Calculated properties

crystal  symmetry  system  method  average volume per atom [Å^3/atom]  measured
intermetallic HfRu₂Ti  P4/mmm, No. 123  -  mBEEF  15.4  -
Cs₂SrPb₂Se₄ (cesium strontium lead selenide)  C2/m, No. 12  -0.5% biaxial strain in the (001) plane  GGA-PBEsol  35.1  -
SiGe  P21  -2% uniaxial strain along [100]  r²SCAN  19.3  -
rutile GeO₂  P4₂/mnm, No. 136  -  r²SCAN+D3(BJ)  9.2  volume 9.23 Å³/atom (diffraction)
CdInAsS  R3m  -0.75% uniaxial strain along [0001]  r²SCAN  27.0  -
SrAg₂S₂ (strontium silver sulfide)  P3̄m1, No. 164  -  HSE  22.4  -
In4NSb3  Pmm2  -  HSE  28.9  -
GeSi₃  P3̄m1, No. 164  -  SG4  20.4  -
SnSi2  I41/amd  -0.75% biaxial strain in the (001) plane  PET-OMat-S (machine-learned potential)  24.9  -
YScCu₂Te₄ (yttrium scandium copper telluride)  P2/m, No. 10  -  GGA-PBEsol  26.0  -
CdInPSe  R3m  -3% uniaxial strain along [0001]  r²SCAN  26.8  -
half-Heusler BiRhZr  -  -  r²SCAN  21.9  -